Computed values

Within DFT-HSE06, Na1 Sc1 Te2 (R-3m) is found to have a calculated lowest direct bandgap of 2.16 eV and a calculated band gap with SOC of 1.13 eV. In experiments on it, the band gap is 1.2 eV (powder, optical absorption).